Simulation summary

[PBE] SnSe2, sheet, +2.4% uniaxial strain in its plane, at right angles to a shortest lattice vector: ionization potential = 6.1 eV
[LDA] monoclinic Sn2Mn3V3 (Pm), +2% uniaxial strain along [010]: density of states within about 0.2 eV of the Fermi energy = 1.012 states/eV per atom, spin polarization around the Fermi energy = 10.23 %, max. atomic spin moment ms = 1.430 Bohr magnetons
[PBE] trigonal Nb3Hf3C4 (P3m1), at 5 GPa: calculated bandgap energy = 0.0 eV
[PBEsol] YScB2S6 (R-3): conduction-band effective mass = 0.88 mₑ
[MS2] VFeSe2Te2, 2D slab (remark: doubtful): WF = 4.4 eV
[PBEsol] theta-Ni2Si: cell volume per atom = 11 Å³ per atom [experimental value: volume = 10.22 Å³/atom (diffraction)]
[PBEsol+D3(BJ)] KF (Fm-3m), +3.6% biaxial strain in the (111) plane: cell volume per atom = 18 Å³ per atom [experimental value: unstrained KF (Fm-3m): volume = 19.11 Å³/atom (diffraction)]
[PET-MAD-S 1.6 (machine-learned potential)] tetragonal Cd5Se4Te (I-4m2) (remark: without LO-TO splitting): maximum zone-center phonon frequency (no LO-TO splitting) = 190 cm⁻¹
[PBEsol] monoclinic NbTaSe5 (Cm): calculated direct gap Eg,dir = 0.661 eV
[LDA] hexagonal SbVP2Cl2 (P-6m2), on the lattice of SbVP2Br2: total magnetic moment per atom = 0.0 μB/atom
[GFN1-xTB (tight binding)] trigonal MoWSe4 (P-3m1) (remark: doubtful: it relaxed to a cell whose proportions differ from the given one's by over 8%): cell volume per atom = 19 Å³ per atom
[MACE-MPA-0 (machine-learned potential)] Ta4RuAl11 (C222): formation energy per atom = -0.3 eV atom⁻¹